When SrNiP₆ in #12 is calculated with r2SCAN, the volume is 20.0 Å³ per atom.
When Y₄CoRhPd in #10 is calculated with HSEsol+SOC, the volume is 21.6 Å³ per atom.
We ran GFN1-xTB (tight binding) on Ga8As7Sb in I-42m and found that its volume is 24.7 Å³ per atom.
When Cs₂PdHgBr₆ in #139 is calculated with HSE06, the volume is 36.7 Å³ per atom.
When ZrSnPt3Se10 in P3m1 (+0.8% biaxial strain in the (0001) plane) is calculated with HSE06+D3(BJ), the volume is 21.3 Å³ per atom.
Measurements on USiS (P4/nmm) find a volume of 19.59 Å³/atom (diffraction). When USiS in #129 is calculated with r2SCAN (remark: doubtful), the volume is 20.3 Å³ per atom.
When TlCrIO₆ in #5 (parallel spins) is calculated with r2SCAN, the volume is 15.4 Å³ per atom.
When AuAl in P21/m (+0.5% uniaxial strain along [001]) is calculated with PBEsol, the volume is 16.9 Å³ per atom.
When CsRbV2N4 in F-43m (-3.6% biaxial strain in the (001) plane) is calculated with PBEsol, the volume is 17.1 Å³ per atom.
We ran PBEsol on BaTa₄O₆ in #123 and found that its volume is 12.9 Å³ per atom.
When Mo₃Ni₂AgAl₁₅ in #8 is calculated with r2SCAN, the volume is 15.2 Å³ per atom.
We ran MACE-MPA-0 (machine-learned potential) on Sr2ZnBN3 in P4/mmm and found that its volume is 15.8 Å³ per atom.
We ran PBEsol on PtAu₄ in #71 and found that its volume is 16.6 Å³ per atom.
When Ga₃AlNSb₃ in #160 is calculated with r2SCAN, the volume is 24.7 Å³ per atom.
When CuFeBi in P4/nmm is calculated with PET-OMat-S (machine-learned potential), the volume is 17.8 Å³ per atom.
We ran SevenNet-0 (machine-learned potential) on Sb₄SiSe₈ in #216 and found that its volume is 29.9 Å³ per atom.
When In₄AlSb₂As₃ in #160 is calculated with LDA, the volume is 29.1 Å³ per atom.
When Ti2RhNiAg2Al2 in F222 is calculated with r2SCAN, the volume is 15.1 Å³ per atom.
We ran PET-MAD-S 1.6 (machine-learned potential) on Ti3NbCu2 in P4/mmm and found that its volume is 15.3 Å³ per atom.
When GaAl3P3Sb in R3m is calculated with HISS+SOC, the volume is 22.2 Å³ per atom.
In the lab, unstrained C13H11Br2N2Sb (Cm) shows a volume of 12.23 Å³/atom (120 K, diffraction). We ran PBEsol on C₁₃H₁₁Br₂N₂Sb in #8 (biaxially strained by +1% in the (001) plane) and found that its volume is 13.3 Å³ per atom.
We ran rev-vdW-DF2 on lead(IV) sulfide in #186 and found that its volume is 23.7 Å³ per atom.
We ran rev-vdW-DF2 on Ca₂PbCl₆ in #162 (P-31m-ordered, unlike-pair fraction 33%) and found that its volume is 28.6 Å³ per atom.
Experiment gives unstrained CuS2C2O6F6 (P-1) a volume of 13.02 Å³/atom (diffraction). When CuS₂C₂O₆F₆ in #2 (-1% uniaxial deformation along [010]) is calculated with rev-vdW-DF2, the volume is 12.5 Å³ per atom.
We ran r2SCAN on lanthanum lutetium oxide in #167 and found that its volume is 14.8 Å³ per atom.
When CoNiCu in #107 is calculated with MACE-MPA-0 (machine-learned potential), the volume is 11.3 Å³ per atom.
When ZrPt₇ in #225 (-3% uniaxial deformation along [111]) is calculated with r2SCAN, the volume is 15.7 Å³ per atom.
When unstrained Nb2O5 (C2/c) is measured, the volume is 11.91 Å³/atom (diffraction). When N-Nb2O5 in C2/m (-2.4% biaxial strain in the (001) plane) is calculated with r2SCAN+D3(BJ)-ATM, the volume is 13.5 Å³ per atom.
When CaMnF₆ in #148 is calculated with WC, the volume is 15.1 Å³ per atom.
When K₃TaSeTe₃ in #160 (-0.5% uniaxial deformation along [0001]) is calculated with HSE06, the volume is 38.7 Å³ per atom.
When Ca₂Ni₆Cu₃Ag in #44 is calculated with PBEsol, the volume is 14.1 Å³ per atom.
When PtAg2Sn4 in C2/m is calculated with r2SCAN+SOC, the volume is 22.5 Å³ per atom.